Simulation summary

InGa5P3As3 (P3m1)
functional: PET-OMat-S+D3(BJ) (machine-learned potential)
remark: without LO-TO splitting
top zone-centre optical mode: 374 cm-1

β-gallium(III) oxide (#12), uniaxially strained by +2% along [010]
functional: DFT-PBEsol
volume: 10.7 Å³ per atom
expt.: unstrained Ga2O3 (C2/m): volume = 10.44 Å³/atom (273 K, diffraction)

hexagonal Ta2CP (#194)
functional: DFT-PBEsol
remark: without LO-TO splitting
top zone-centre optical mode: 658 cm-1

hexagonal Mg3Y2In3 (#187)
functional: PET-OMat-S (machine-learned potential)
E_form: -0.04 eV/atom

β-quartz silicon dioxide, uniaxial [1-100] strain of -4.5%, laterally clamped
functional: PET-OMAD-S (machine-learned potential)
strain energy: 15.95 meV atom⁻¹
uniaxial stress σ (positive in tension): -8.163 GPa

monoclinic ordered Zr0.5Ti0.5O2 (#12), (001) in-plane biaxial strain of -1%
functional: DFT-PBE
strain energy: 2.232 meV atom⁻¹
average of the two in-plane principal stresses (tension taken as positive): -2.568 GPa

rhombohedral Co3GeSnS2 (#166), AFM stacking of FM (0001) layers
functional: DFT-PBEsol
remark: doubtful
spin polarisation of the electronic states near the Fermi level: 7.88 %

Zn2SnBr6, atomically thin sheet
functional: DFT-PBE
mean nearest-neighbour distance: 2.672 Å
vertical height h between the lowest and highest atoms: 3.242 Å
lattice parameter a: 3.944 Å
unit cell dimension b: 21.08 Å
Zn-site bond length averaged over the 6 nearest neighbours: 2.669 Å

orthorhombic NbWO4 (#31), [100], [001] shear strain component = +4.5%
functional: r2SCAN+rVV10
DOS within ~0.4 eV of EF: 0.393 states/eV per atom

monoclinic InGa2Al3Sb6 (#8)
functional: SevenNet-l3i5 (machine-learned potential)
softest optical mode frequency at q = 0 (negative if unstable): 41.07 cm-1

MgZnO2 (R-3m), +4.5% uniaxial strain along [0001], other dimensions held
functional: rigid-ion Morse (force field)
strain energy: 18.55 meV atom⁻¹
uniaxial stress σ (positive in tension): 13.92 GPa

CuSnAl (Fmmm)
functional: r2SCAN+rVV10
calculated bandgap: 0.00 eV

cubic RbF (rubidium fluoride) (#225), uniaxially strained by +2% along [110]
functional: DFT (LDA)
static k value: 6.1
expt.: unstrained RbF (Fm-3m): static permittivity = 6.48 (293 K)

monoclinic Ta2O5 (tantala) (#12)
functional: DFT-PBEsol
harmonic mean of the directional hole effective masses: 2.181 mₑ

orthorhombic ordered W0.25Mo0.75Te2 (#44)
functional: optB88-vdW
calculated bandgap: 0.75 eV

trigonal GeSSe (#156)
functional: PBE+D3(BJ)
E_form: -0.25 eV/atom

WMoSb2 (P-6m2)
functional: DFT-PBE
lattice parameter a: 3.571 Å
lattice constant c: 7.255 Å
density: 10.85 g/cm^3
mean nearest-neighbour distance: 2.744 Å
shortest Sb nearest-neighbour distance: 2.743 Å
maximum distance from Sb to its first-shell neighbors: 2.749 Å

Li4CaSe2I2 (P4/mmm)
functional: PBE+D3
incompressibility: 26 GPa

cubic STO, using the SrNbO3 cell parameters
functional: SCAN
calculated bandgap: 2.08 eV
expt.: unstrained SrTiO3 (Pm-3m): band gap = 3.2 eV (298 K)

hexagonal Na2PbSnO4 (#187)
functional: DFT-PBE
E_form: -1.32 eV/atom

chalcopyrite CdGeP2 (I-42d), -1.5% uniaxial strain along [100]
functional: DFT-r2SCAN
volume: 22.4 Å³ per atom
expt.: unstrained CdGeP2 (I-42d): volume = 22.15 Å³/atom (diffraction)

rock-salt titanium monocarbide (#225), (001) in-plane biaxial strain of -0.75%
functional: PET-OMat-S (machine-learned potential)
remark: without LO-TO splitting
top zone-centre optical mode: 489 cm-1

tetragonal VMoO5 (vanadyl molybdate) (#85), (001) in-plane biaxial strain of -2.4%
functional: DFT (LDA)
total magnetic moment per atom: 0.08 μB/atom

B2 NbRu
functional: DFT (LDA)
volume: 15.1 Å³ per atom
expt.: volume = 16.14 Å³/atom (diffraction)